crystal & symmetry & case & functional & remark & result & experimental value \\
\hline
ordered Cd0.5Hg0.5Se & R3m & - & DFT-PBEsol & - & ρ_calc 6.852 g/cc; ⟨dNN⟩ 2.640 Å; lattice constant a 4.325 Å; c-axis lattice parameter 21.14 Å; mean Se-site bond distance (CN = 4) 2.647 Å & - \\
InN4Y3 & Pm-3m & lattice fixed to that of Sc3InN4 & DFT-HSE06 & - & calculated E_gap 1.2 eV & - \\
ordered Ga0.5Al0.5NO4 & C2 & -1.6% equibiaxial strain in (001) & SevenNet-0 (machine-learned potential) & - & elastic strain energy 1.114 meV per atom; avg. in-plane stress (+ = tension) -1.028 GPa & - \\
Sn2W & P6_422 & - & DFT-r2SCAN & - & incompressibility 146 GPa & - \\
MnCo2 & P-3m1 & at 5 GPa & PW91 & - & average DOS within approximately ±0.2 eV of the Fermi level 1.445 states/eV per atom; Fermi-surface average of vF 3.032 10⁵ m/s & - \\
2H delafossite AlCuO2 & - & under uniaxial strain of -4.5% in the [0001] direction & GLLB-SC & - & calculated E_gap 3.9 eV & - \\
CN3Nb3Zr & Pm & +2.4% equibiaxial strain in (001) & DFT-PBEsol & - & lattice constant a 5.384 Å; unit-cell parameter b 3.103 Å; c-axis lattice parameter 5.388 Å; ρ_calc 7.824 g/cc; ⟨dNN⟩ 2.215 Å; minimum first-shell distance around Zr 2.267 Å & - \\
orthorhombic GeS2 & Fdd2 & - & PBE+D3(BJ) & - & ΔE relative to P42/nmc -11.31 meV per atom & - \\
Al3B5N8 & Pmm2 & at p = 3 GPa & rev-vdW-DF2 & - & lattice constant a 2.698 Å; unit-cell parameter b 5.912 Å; c-axis lattice parameter 9.686 Å; ρ_calc 2.655 g/cc; ⟨dNN⟩ 1.523 Å; minimum first-shell distance around Al 1.692 Å & - \\
Al2Cu & P-3m1 & +2.4% equibiaxial strain in (0001) & RPBE & - & calculated E_gap 0.0 eV & unstrained Al2Cu (Al2Cu type, I4/mcm): band gap = 0 eV (a metal, no gap) \\
O6PbRu2Sr & I-42m & +0.5% equibiaxial strain in (110) & DFT-PBEsol & - & lattice constant a 5.500 Å; c-axis lattice parameter 7.973 Å; ρ_calc 8.166 g/cc; ⟨dNN⟩ 2.091 Å; minimum first-shell distance around O 1.974 Å; distance from oxygen to the furthest atom in its first coordination sphere 1.994 Å & - \\
4H-SZn & - & +0.8% equibiaxial strain in (0001) & HSE03 & - & calculated E_gap 3.2 eV & unstrained SZn (4H, P63mc): band gap = 3.85 eV \\
ordered Sc0.75Ga0.25N & R-3m & - & DFT-PBE & - & incompressibility 199 GPa & - \\
NaCrO2 & C2/m & - & PET-OMat-S (machine-learned potential) & - & volume per atom 11 Å³/atom & - \\
N2OTi2 & Cc & - & DFT (LDA) & - & calculated E_gap 1.4 eV & - \\
H2Pb & Pnma & - & PW91 & - & volume per atom 18 Å³/atom & - \\
Cu2S & Pn-3m & - & WC & - & volume per atom 20 Å³/atom & Cu2S (P43212): volume = 15.02 Å³/atom (diffraction) \\
SiCO4 & Cmmm & at 2 GPa & GW (G₀W₀@PBE) & - & calculated lowest direct bandgap 3.998 eV & - \\
ordered Ba0.5Ca0.5MnBi2 & P4mm & +2% equibiaxial strain in (100) & WC & not the ground state & net magnetic moment μ 1.0 Bohr magnetons per atom & - \\
zinc-blende Si0.5Ge0.5 & - & - & PBE0@PBE & - & calculated E_gap 1.7 eV & Si0.5Ge0.5 (alloy, amorphous): optical gap = 1.45 eV (film, hydrogenated a-Si,Ge:H, about 50 at.% Ge, glow discharge, Tauc plot) \\
millerite (NiS) & R3m & - & DFT-r2SCAN & - & formation energy per atom -0.5 eV/atom & formation enthalpy = -82 kJ/mol (millerite, 298.15 K) \\
CN2NbTi2 & Imm2 & lattice fixed to that of Ti2HfCN2 & DFT-PBEsol & - & average DOS within approximately ±0.2 eV of the Fermi level 0.383 states/eV per atom & - \\
L12 Al3Y & - & - & DFT-r2SCAN & - & volume per atom 19 Å³/atom & - \\
Al6N5Sb & Cm & - & DFT-r2SCAN & - & ρ_calc 3.618 g/cc; ⟨dNN⟩ 1.926 Å; lattice constant a 20.45 Å; unit-cell parameter b 3.158 Å; c-axis lattice parameter 5.030 Å; angle between the a and c axes of the conventional cell 91.07 degrees & - \\
Cd4SeTe3 & Pmm2 & -3% biaxial strain in the (100) plane & DFT-PBEsol & - & electron effective mass m* 0.06 m_e & - \\
Bi2CoLi6 & P-62m & - & DFT (LDA) & doubtful & average DOS within approximately ±0.2 eV of the Fermi level 0.648 states/eV per atom & - \\
Al2GaP3 & P3m1 & - & DFT-PBE & - & formation energy per atom -0.6 eV/atom & - \\
LuAlZrO5 & Amm2 & at 6 GPa & HSE06@PBE & - & calculated E_gap 5.8 eV & - \\
AsN2V6 & P312 & lattice fixed to that of V6PN2 & DFT-r2SCAN & - & average DOS within approximately ±0.2 eV of the Fermi level 0.651 states/eV per atom & - \\
Co2FeMnNi4 & Pmm2 & - & DFT-PBE & - & distance from iron to the furthest atom in its first coordination sphere 2.516 Å & - \\
C2HfSi & P6_3mc & - & DFT-r2SCAN & - & lowest zone-center optical phonon frequency (negative if imaginary) 50.98 1/cm; orientationally averaged electronic relative permittivity εr,∞ 10.85; n∞ (orientational average) 3.293 & - \\
Sc2TiAlO6 & P4/mmm & - & DFT-r2SCAN & - & volume per atom 10 Å³/atom & - \\